DFT results

## carbon dioxide (CO2) (R-3m), under 3 GPa
GW (G₀W₀@r2SCAN) results
calculated minimum direct band gap: 11.94 eV

## K2InH5 (P4/mmm)
r2SCAN meta-GGA results
ε(0): 10

## BaSrAgBi (F-43m), +3% biaxial strain in the (111) plane
HLE16 results
calculated minimum direct band gap: 0.586 eV

## Sr3S2Se (P-3m1), on the lattice of Ba3S2Se
B3LYP results
calculated minimum direct band gap: 3.821 eV

## ordered Ga0.5Al0.5N (P3m1)
DFT (PBEsol) results
lowest zone-centre optic mode frequency (negative when imaginary): 181.2 cm-1
lattice thermal conductivity κ⊥ (normal to c) at 300 K: 198.6 W/m·K

## Be5Zr (P6/mmm)
PET-OMAD-S (machine-learned potential) results
volume per atom: 10 Å3/atom

## cubic spinel zinc orthogermanate
r2SCAN meta-GGA results
volume per atom: 10 Å3/atom
expt.: Zn2GeO4 (R-3): volume 13.41 Å³/atom (diffraction)

## LiTiPtGa (F-43m)
DFT-LDA results
volume per atom: 14 Å3/atom

## YZrZn2 (Fm-3m)
HSE06 hybrid DFT results
volume per atom: 21 Å3/atom

## VCu (Pm-3m)
DFT-LDA results
near-Fermi-level density of states (DOS, window half-width ≈ 0.2 eV): 1.016 states/eV per atom
avg. Fermi velocity vF: 2.318 10⁵ m/s

## ordered In0.75Ga0.25As0.25P0.25Sb0.5 (Cm), (001) biaxial strain, ε∥ = -1.5%, ε⊥ = 0
r2SCAN meta-GGA results
energy relative to the unstrained structure: 5.409 meV/atom
⟨σ∥⟩ (tension positive): -2.032 GPa

## BaPb3Se4 (Cmmm)
BEEF-vdW results
remark: doubtful
CBM effective mass: 0.18 m_0

## CdI2-type silicon(IV) sulfide, under 3 GPa
r2SCAN+D3(BJ) results
a: 3.245 Å
c lattice constant: 5.546 Å
volumetric mass density: 3.027 g/cm^3
mean nearest-neighbour distance: 2.285 Å
shortest Si nearest-neighbour distance: 2.285 Å
d_max from Si to its first coordination shell: 2.285 Å
expt.: SiS2 (orthorhombic, Ibam) at ambient pressure: density 2.02 g/cm³

## TiPdAs (P-62m)
MS-PBEl results
near-Fermi-level density of states (DOS, window half-width ≈ 0.2 eV): 0.504 states/eV per atom
spin polarization ratio near the Fermi energy: 32.17 %
largest atomic spin magnetic moment: 0.557 μB

## wurtzite aluminum monophosphide (P6_3mc), (0001) in-plane biaxial strain of +2%
HSE06 hybrid DFT results
calculated bandgap: 2.6 eV
expt.: unstrained AlP (zincblende, F-43m): band gap 2.45 eV (298 K, indirect)

## Cs2CaCl2I2 (I4/mmm), -1.5% uniaxial strain along [100]
r2SCAN meta-GGA results
volume per atom: 41 Å3/atom